Ba<sub>2</sub>ZrSnO<sub>6</sub> (Fm-3m); hybrid DFT (HSE06); volume: 14 Å3/atom
C2HgN2 (I-42d), at 2 GPa; HSEsol; calculated E<sub>g</sub>: 5.8 eV
zinc blende GaN, at 4 GPa; DFT (r2SCAN); orientation-averaged phonon thermal conductivity at room temperature: 248.5 W/m-K; average lattice thermal conductivity of the isotopically pure crystal at room temperature: 353.0 W/m-K; vs expt.: GaN (P63mc) at ambient pressure: thermal conductivity = 210 W/(m K) (300 K)
ordered Sc<sub>2</sub>In<sub>0.5</sub>Ga<sub>0.5</sub> (Amm2); DFT (r2SCAN); cell parameter a: 6.205 Å; b lattice parameter: 4.932 Å; lattice constant c: 8.522 Å; density: 4.640 g/cm³; average nearest-neighbour interatomic distance: 2.912 Å; average distance from Ga to its 11 nearest neighbors: 3.100 Å
Ca<sub>2</sub>YS<sub>3</sub> (P-3m1); PET-OMat-S (machine-learned potential); K<sub>0</sub>: 68 GPa
YAlF<sub>6</sub> (Fm-3m); DFT (LDA); formation energy per atom: -4.1 eV atom⁻¹
ordered AlAs<sub>0.5</sub>Sb<sub>0.5</sub> (R3m); DFT (r2SCAN); cell parameter a: 4.192 Å; lattice constant c: 20.60 Å; density: 3.983 g/cm³; average nearest-neighbour interatomic distance: 2.519 Å; minimum distance from Sb to its nearest neighbors: 2.615 Å; longest Sb bond length in the first coordination shell: 2.667 Å
GeO2 (Pa-3); hybrid DFT (HSE06); density: 6.777 g/cm³; average nearest-neighbour interatomic distance: 1.913 Å; cell parameter a: 4.681 Å; average distance from Ge to its 6 nearest neighbors: 1.913 Å; vs expt.: GeO2 (phase not stated): density = 4.28 g/cm³
BaTi<sub>2</sub>P<sub>2</sub> (I4/mmm); PET-OMat-S (machine-learned potential); volume: 22 Å3/atom
VMn<sub>2</sub> (I4/mmm); BEEF-vdW; minimum optical phonon frequency ω<sub>min</sub> at the Γ point (imaginary modes negative): 181.4 cm-1
Al<sub>5</sub>C<sub>3</sub>N (P6<sub>3</sub>mc), +3% biaxial strain in the (10-10) plane, other dimensions held; MVS; calculated E<sub>g</sub>: 1.1 eV; vs expt.: unstrained Al5C3N (alloy, P63/mmc): band gap = 2.2 eV
Al6PAs3Sb2 (P-4m2); DFT-PBEsol; second-order elastic constant C<sub>13</sub>: 50.41 GPa; second-order elastic constant C<sub>33</sub>: 98.72 GPa; second-order elastic constant C<sub>44</sub>: 45.63 GPa; VRH Poisson's ratio: 0.272; empirically estimated Vickers hardness: 5.427 GPa; polycrystalline longitudinal sound velocity: 5.532 km/s
ordered In<sub>0.25</sub>Ga<sub>0.25</sub>Al<sub>0.5</sub>N (Amm2), -1.5% biaxial strain in the (001) plane, other dimensions held; r²SCANh; calculated E<sub>g</sub>: 3.0 eV
Zr<sub>5</sub>Mo (C2/m), +1.2% biaxial strain in the (001) plane; PET-OMat-S (machine-learned potential) (remark: without LO-TO splitting); maximum zone-center phonon frequency (no LO-TO splitting): 179 cm-1
CsTlK<sub>2</sub>I<sub>4</sub> (P2/m); DFT (r2SCAN); average electron effective mass: 0.59 m0
BaSnSSe (Pmm2); hybrid DFT (HSE06); volume: 32 Å3/atom
Ag2PbCdCl6 (R3); MS1; calculated E<sub>g</sub>: 3.0 eV
TiV2Sb (Ama2); DFT (r2SCAN); formation energy per atom: -0.3 eV atom⁻¹
Ba<sub>2</sub>HfO<sub>4</sub> (I4/mmm); DFT (r2SCAN); volume: 17 Å3/atom
LaLuNb<sub>2</sub>O<sub>8</sub> (Cm), -1% biaxial strain in the (001) plane; DFT (r2SCAN); static k value: 40
LiLa2AuO2Se2 (P-4m2); TM; average electron effective mass: 0.28 m0
HfZrIn (P4/nmm); optB88-vdW; calculated E<sub>g</sub>: 0.0 eV
Cs2Li4Br5Cl (I-42m), +1.2% shear strain between [100] and [001]; DFT (r2SCAN); minimum optical phonon frequency ω<sub>min</sub> at the Γ point (imaginary modes negative): 47.16 cm-1; mean electronic dielectric constant ε<sub>∞</sub>: 2.738; directionally averaged long-wavelength refractive index: 1.655
YAlO<sub>3</sub> (R32); MS1 (remark: doubtful); m<sub>h</sub>* (harmonic average over directions): 1.729 m0
MgSc<sub>2</sub>SeS<sub>2</sub>Te (P1); DFT (r2SCAN); volume: 30 Å3/atom
SrInSnH (P3m1); evGW0@r²SCAN; calculated E<sub>g</sub>: 0.9 eV
Cd4Te3Se (P-43m); DD-RSH-CAM; calculated E<sub>g</sub>: 1.3 eV
In<sub>2</sub>AlAsSb<sub>2</sub> (I-4m2); DFT-PBEsol (remark: without LO-TO splitting); maximum zone-center phonon frequency (no LO-TO splitting): 316 cm-1
Ca3Sc4O9 (R-3); DFT-PBEsol (remark: without LO-TO splitting); maximum zone-center phonon frequency (no LO-TO splitting): 769 cm-1
MgBeSn<sub>2</sub>P<sub>4</sub> (I-4); DFT-PBEsol; calculated E<sub>g</sub>^dir: 1.083 eV
Ga2Te5 (Cmc21); BEEF-vdW; volume: 36 Å3/atom
Sn3Be3Se4Te2 (P3m1); hybrid DFT (HSE06); calculated E<sub>g</sub>^dir: 1.194 eV; m<sub>h</sub>* (harmonic average over directions): 0.371 m0